| compound | symmetry | case | method | remark | result | lab value |
|---|---|---|---|---|---|---|
| cubic Ni$_{3}$Pt | Fm$\bar{3}$m, #225 | - | DFT-PBE | - | electronic density of states near the Fermi level (within about 0.2 eV) 1.659 states/eV per atom; Fermi-surface average of v$_{F}$ 2.298 10⁵ m/s; electron spin polarization in an energy window around E$_{F}$ -48.29 %; maximum local spin moment 0.605 Bohr magnetons | - |
| monoclinic Sc$_{2}$TaNbRu$_{4}$Si$_{4}$ | Pm, #6 | sheared by +2.25% between the [001] and [100] axes | DFT-PBE | - | nearest-neighbor distance averaged over all atoms 2.534 Å; distance from tantalum to the closest atom in its first coordination shell 2.737 Å; longest Ta–neighbour distance in the first coordination sphere 3.588 Å | - |
| trigonal Sn$_{4}$S$_{5}$Se$_{3}$ | P3m1, #156 | - | MACE-MPA-0+D3(BJ) (machine-learned potential) | - | elastic modulus C$_{44}$ 9.76 GPa; Poisson's ratio (Hill) 0.253 | - |
| ZrTiO4 | Pmma | -4.5% biaxial strain in the (001) plane | DFT (r2SCAN) | - | mean atomic volume 12.5 A^3/atom | - |
| tetragonal V$_{4}$CrN$_{5}$ | I4/m, #87 | - | LAK | doubtful: it includes the strain energy of another functional's geometry | ΔH$_{f}$ -0.99 eV/atom | - |
| HfZr3Se8 | P-4m2 | - | DFT-PBEsol | - | direction-averaged hole mass m$_{h}$ (harmonic mean) 0.252 m_e | - |
| hexagonal RuRh | P$\bar{6}$m2, #187 | - | DFT-PBEsol | - | electronic density of states near the Fermi level (within about 0.2 eV) 1.075 states/eV per atom; Fermi-surface average of v$_{F}$ 4.745 10⁵ m/s; relative energy E$_{rel}$ vs. the CuPt-type polymorph -26.27 meV atom⁻¹ | - |
| wurtzite CdSe | P63mc | - | DFT-PBE | - | lowest optical phonon frequency at Γ (imaginary shown as negative) 35.07 1/cm | - |
| tetragonal LaBiGa$_{2}$S$_{6}$ | P4/mmm, #123 | in the unit cell of LaYGa$_{2}$S$_{6}$ | DFT-PBE | - | electronic density of states near the Fermi level (within about 0.2 eV) 0.263 states/eV per atom | - |
| rocksalt titanium mononitride | - | under biaxial strain of +2% in the (110) plane, other dimensions fixed | MEAM (force field) | - | strain energy 15.11 meV atom⁻¹; mean in-plane stress σ$_{∥}$ (positive = tensile) 12.11 GPa | - |
| trigonal Zn$_{4}$S$_{3}$Se | P3m1, #156 | biaxially strained by +0.5% in the (0001) plane | DFT-PBEsol | - | mean atomic volume 20.1 A^3/atom | - |
| tetragonal Cs$_{2}$SiCl$_{2}$F$_{4}$ | I4/mmm, #139 | biaxially strained by -1% in the (110) plane | DFT (r2SCAN) | - | strain along the (110) plane normal 0.766 % | - |
| hexagonal Au$_{3}$Cd | P6$_{3}$/mmc, #194 | - | DFT-PBE | doubtful | mean atomic volume 18.6 A^3/atom | Au3Cd (P4/mmm): volume = 17.46 Å³/atom (diffraction) |
| orthorhombic InAu$_{3}$O$_{2}$ | Pmma, #51 | - | DFT-PBE | - | ΔH$_{f}$ -0.10 eV/atom | - |
| AuCuIn2Sn4 | P-3m1 | - | PET-OMat-S (machine-learned potential) | - | polycrystalline shear modulus in the Voigt-Reuss-Hill approximation 9.98 GPa; aggregate Young's modulus Y (VRH) 27.11 GPa; elastic modulus C$_{11}$ 53.01 GPa; elastic modulus C$_{12}$ 32.14 GPa; elastic modulus C$_{13}$ 25.83 GPa; elastic modulus C$_{33}$ 31.41 GPa | - |
| GaS | R3m | +1.2% uniaxial strain along [0001] | PBE0@PBE | - | calculated lowest direct bandgap 3.258 eV | unstrained GaS (P63/mmc): smallest direct gap = 2.79 eV (powder, diffuse reflectance) |